{"formula": "cubic PbTiO3", "case": "relaxed from Pm-3m", "xc": "PBE", "unit-cell parameter a [Å]": 3.967, "calculated density [g/cc]": 8.060, "mean nearest-neighbour distance [Å]": 2.148, "minimum pair distance r_min around Pb sites [Å]": 2.805, "measured": "a = 3.961 Å (cubic perovskite); PbTiO3 (P4mm): density = 7.96 g/cm³"}
{"formula": "stannite-type Cu2ZnGeTe4", "case": "(100) plane strained biaxially by -1%", "xc": "PET-OMat-S (machine-learned potential)", "atomic volume [Å³/atom]": 27.8}
{"formula": "Au4PbSiP2As2", "sg": "Amm2", "xc": "PET-OMat-S (machine-learned potential)", "formation energy [eV/atom]": 0.09}
{"formula": "Sr2AlTaO6", "sg": "P4/mmm", "case": "pressurized to 6 GPa", "xc": "PBEsol", "atomic volume [Å³/atom]": 11.6}
{"formula": "InAlTe3", "sg": "R-3", "xc": "PET-OMAD-S (machine-learned potential)", "C44 [GPa]": 7.90, "ν (Hill average)": 0.389, "v_L (polycrystal) [km/s]": 3.356, "aggregate shear-wave velocity V_S [km/s]": 1.431, "Debye temperature from elastic constants [K]": 156.6}
{"formula": "MgCoV2O7", "sg": "C2", "xc": "PBE+U", "maximum atom-resolved spin moment [μB]": 2.670}
{"formula": "HfSeTe", "case": "nanosheet", "xc": "PET-OMAD-S (machine-learned potential)", "mean in-plane stiffness (2D Young's modulus) [N/m]": 48.48}
{"formula": "ordered Sn0.75Ge0.25Te", "sg": "R3m", "xc": "PBEsol", "atomic volume [Å³/atom]": 30.0}
{"formula": "cubic GaN", "case": "+2.25% [001] uniaxial strain", "xc": "GW (G0W0 from PBE)", "calculated band gap [eV]": 2.29, "measured": "unstrained GaN (F-43m): band gap = 3.28 eV"}
{"formula": "Bi2O2Te", "sg": "R3m", "case": "at 2 GPa", "xc": "rev-vdW-DF2", "atomic volume [Å³/atom]": 20.7}
{"formula": "Au4PbSnP4", "sg": "Amm2", "xc": "MACE-MPA-0 (machine-learned potential)", "atomic volume [Å³/atom]": 21.4}
{"formula": "ScGaO3", "sg": "C2/m", "case": "using the LuGaO3 cell parameters", "xc": "PBE", "mean nearest-neighbour distance [Å]": 2.000, "average distance from the Sc site to its 6 nearest neighbors [Å]": 2.191}